C1 Cr1 Hf1 N1 (space group P3m1)
functional: DFT (PBEsol)
average volume per atom: 10.0 Å³/atom

Mg2 O5 Zn3 (space group C2/m)
functional: rigid-ion Morse (force field)
average volume per atom: 9.2 Å³/atom

As3 Ga2 In3 P2 (space group R3m)
functional: rev-vdW-DF2
average volume per atom: 26.0 Å³/atom

Hf1 O8 Si2 Ti1 (space group Pmmm), -4.5% equibiaxial strain in (010)
functional: DFT (PBEsol)
average volume per atom: 9.0 Å³/atom

Ti2V2Si3Ge (space group Pmm2), -3% uniaxial strain along [001]
functional: DFT (PBEsol)
average volume per atom: 13.6 Å³/atom

In (space group Fm-3m)
functional: DFT (r2SCAN)
average volume per atom: 26.3 Å³/atom
experiment: In (I4/mmm): volume = 25.49 Å³/atom (diffraction)

Ge3 Si1 (space group P3m1), -1.5% equibiaxial strain in (0001)
functional: DFT (PBE)
average volume per atom: 22.2 Å³/atom

As2 Bi1 Cd3 P1 (space group P-6m2)
functional: DFT (r2SCAN)
average volume per atom: 30.4 Å³/atom

PbSnO2 (space group R3m), -1.5% biaxial strain in the (0001) plane
functional: DFT (LDA)
average volume per atom: 17.2 Å³/atom

Bi1 Se4 V1 (space group Cmcm)
functional: DFT (PBEsol)
average volume per atom: 28.3 Å³/atom

2H-WSe$_2$ (space group P6$_3$/mmc)
functional: DFT (LDA)
average volume per atom: 19.5 Å³/atom
experiment: volume = 20.15 Å³/atom (diffraction)

Cu2 Mg1 O4 Si1 (space group P-3m1)
functional: SevenNet-0 (machine-learned potential)
average volume per atom: 10.9 Å³/atom

Hf2 O6 Pb1 Sr1 (space group Pmm2)
functional: DFT (PBE)
average volume per atom: 14.3 Å³/atom

GaBSb2 (space group R3m)
functional: DFT (PBEsol)
average volume per atom: 23.4 Å³/atom

Se4 Sn1 V1 (space group P-3m1), -1% strain applied along the [11-20] axis
functional: PBE+D3(BJ)
average volume per atom: 22.3 Å³/atom

EuRhBC (space group P41)
functional: PBE+U
average volume per atom: 15.8 Å³/atom

Zr2TiSiO8 (space group Cmmm)
functional: rigid-ion Morse (force field)
average volume per atom: 11.0 Å³/atom

Al2 Ga1 P3 (space group C222), -1% equibiaxial strain in (010)
functional: GFN1-xTB (tight binding)
average volume per atom: 21.5 Å³/atom

anatase-type ZrO$_2$
functional: PET-OMat-S+D3(BJ) (machine-learned potential)
average volume per atom: 14.4 Å³/atom
experiment: ZrO2 (P21/c): volume = 11.70 Å³/atom (diffraction)

Hf3 O10 Sr4 (space group I4/mmm)
functional: SevenNet-0 (machine-learned potential)
average volume per atom: 14.7 Å³/atom

B19 TiPd (space group Pmma)
functional: DFT (LDA)
average volume per atom: 14.7 Å³/atom
experiment: TiPd (Pm-3m): volume = 16.08 Å³/atom (diffraction)

N2 Ti1 Zr1 (space group R-3m), -1% equibiaxial strain in (0001)
functional: DFT (PBEsol)
average volume per atom: 10.4 Å³/atom

Ta2SiGe (space group Immm)
functional: DFT (r2SCAN)
average volume per atom: 16.2 Å³/atom

Ge5 Si4 Sn1 (space group I-4m2), +1% strain applied along the [001] axis
functional: DFT (PBE)
average volume per atom: 23.6 Å³/atom

wurtzite SiC, +1% equibiaxial strain in (11-20)
functional: DFT (PBEsol)
average volume per atom: 10.6 Å³/atom
experiment: unstrained SiC (P63mc): volume = 10.34 Å³/atom (diffraction)

Ca1 O6 Pb1 Ti2 (space group I-42m)
functional: DFT (PBE)
average volume per atom: 12.1 Å³/atom

Co1 Ni2 Pt1 Si4 (space group Pm), -0.8% strain applied along the [100] axis
functional: DFT (PBE)
average volume per atom: 12.9 Å³/atom

Ge1 O8 Si1 Sn2 (space group P2/m), +4.5% equibiaxial strain in (001)
functional: rigid-ion Morse (force field)
average volume per atom: 10.9 Å³/atom

SnSi7 (space group P-43m)
functional: PET-OMAD-S (machine-learned potential)
average volume per atom: 21.6 Å³/atom

Ga1 Ge1 Sc1 (space group P6$_3$/mmc)
functional: DFT (r2SCAN)
average volume per atom: 17.8 Å³/atom

Re1 V4 W3 Zr4 (space group C2/m), +2% strain applied along the [100] axis
functional: AM05
average volume per atom: 17.1 Å³/atom

Bi2TiAlO6 (space group R3)
functional: DFT (PBEsol)
average volume per atom: 11.6 Å³/atom